Calculations on GeSeS (space group I212121) with r²SCAN yield an enthalpy of formation of -0.35 eV atom⁻¹.
With r²SCAN, we obtain for YCoAl2 (space group Cmcm) a V/N of 17.6 Å³ per atom.
With PBEsol, we obtain for Ca2ZnN (space group Cmcm) a compression modulus of 47 GPa.
With r²SCAN, we obtain for the PrRhIn(11-21) surface (space group P-62m) a surface formation energy of 1.05 J/m².
Calculations on palmierite-type Ba3Nb2O8 with HSE06 yield a theoretical E_g of 6.15 eV.
With r2SCAN+rVV10, we obtain for the Pb7Bi4Se13(11-1) surface (space group C2/m) a surface formation energy of 0.47 J/m².
Calculations on Ca2FeH6 (space group Fm-3m) with the RPA on a reaction (on r2SCAN's orbitals) yield an average H2 desorption energy for complete release (RPA) of 1.64 eV per molecule.
Calculations on Ruddlesden-Popper Sr3Mo2O7 (space group I4/mmm) with r²SCAN yield a modulus of rigidity (G) of 74.5 GPa and a modulus of elasticity of 193 GPa.
Calculations on the Ti5RhSb2(001) surface (space group I4/mcm) with r²SCAN yield a surface formation energy of 1.45 J/m².
With r²SCAN, we obtain for Ti3V2Mn3 (space group Immm) a V/N of 13.6 Å³ per atom.
With PBEsol, we obtain for the TiV5(1-10) surface (space group P-1) a vacuum work function of 4.25 eV.
Calculations on Ho3ScO6 (space group R-3) with HSE06 (remark: 4f levels left out) yield a theoretical direct gap E_g^dir of 6.09 eV.
Calculations on Ga4As3P (space group P-43m) with HSE06 yield a theoretical direct gap E_g^dir of 1.76 eV. As measured, Ga4As3P (alloy, F-43m) has a band gap of 1.72 eV (film, photoluminescence).
Calculations on FeGa2Al6 (space group P-62m) with r²SCAN yield a magnetic moment per atom of 0.00 μB/atom.
With r²SCAN, we obtain for Hf3Zr2Ni2 (space group Cmmm) an enthalpy of formation of -0.20 eV atom⁻¹.
With r²SCAN, we obtain for the ordered ZnSnAs0.5P1.5(100) surface (space group C2) a surface formation energy of 0.81 J/m².
With r2SCAN+rVV10, we obtain for ordered MoTe0.5Se1.5 (space group P3m1) a compression modulus of 48 GPa.
With r²SCAN, we obtain for the 3C-SiC(100) surface (space group F-43m) (remark: may be polar) a surface formation energy of 3.57 J/m². When SiC (phase not stated) is measured, the mean surface energy is 2.8 J/m² (ceramic).
With HSE06, we obtain for GeMoO4 (space group I41md) a theoretical E_g of 0.50 eV.
With r²SCAN, we obtain for TaPt3 (space group P4/mmm) (no spin) a volumetric mass density of 20.37 g/cm³, a cohesive energy of 6.99 eV atom⁻¹ and a density of states at the Fermi energy of 0.289 per eV per atom.
Calculations on SrAlSiN3 (space group P21) with G0W0 with the Bethe-Salpeter equation (from r2SCAN) yield a theoretical optical energy gap from BSE on top of G0W0 of 4.90 eV, a lowest direct exciton energy (G0W0+BSE) of 4.95 eV and a theoretical electron–hole binding energy counted in the optical gap E_opt of 0.46 eV.
Calculations on Rh2FeGa (space group Fm-3m) with PBEsol+DMFT at 600 K with a fixed double counting yield a spectral weight on magnetic ions normalised to the total at the poorer edge of the DMFT energy gap, assigned 0 if there is no gap or a broad band sets it of 0.00 % and an average long-lived magnetic moment of the Fe atoms from DMFT of 3.00 μ_B.
With DD-r2SCANH with spin-orbit coupling, we obtain for AcGaO3 (space group Pm-3m) a difference between the lowest direct and fundamental band gaps (E_dir − E_g) in DD-r2SCANH of 0.00 eV.
Calculations on Sr4Al6O12S (space group I-43m) with HSE06 yield a theoretical E_g of 4.45 eV.
Calculations on Co3PdN (space group Pm-3m) with r²SCAN yield a magnetic moment per atom of 1.13 μB/atom.
With r2SCAN+U, we obtain for Ba2GdCu3O6 (space group P4/mmm) a V/N of 14.8 Å³ per atom.
With G0W0@r2SCAN, before the exciton, we obtain for CaTiGeO5 (space group C2/c) a theoretical G0W0 band gap without excitonic effects of 5.01 eV.
With r²SCAN, we obtain for the Ba2HfO4(001) surface (space group I4/mmm) a surface formation energy of 0.59 J/m².
With r²SCAN, we obtain for hexagonal GaN (no spin) an enthalpy of formation of -0.65 eV atom⁻¹. In the lab, GaN (P63mc) shows a formation enthalpy of -37.7 kcal/mol (N2 equilibrium pressure).
With r2SCAN, quasi-harmonic to first order, we obtain for B20-type MnGe a mean linear thermal expansion coefficient at 300 K from r2SCAN of 26.6 ×10⁻⁶ K⁻¹, a mode-averaged Grüneisen parameter at 300 K calculated with the r²SCAN functional of 2.07 and an isochoric temperature derivative of pressure at 300 K from r2SCAN of 5.67 MPa/K.
Calculations on Lu2Se2S (space group Fddd) with r2SCAN+rVV10 yield an enthalpy of formation of -2.17 eV atom⁻¹.
With HSE06, we obtain for 4H-ZnS (space group P63mc) a theoretical direct gap E_g^dir of 3.41 eV. In experiments on ZnS (P63mc), the band gap is 3.85 eV (4H).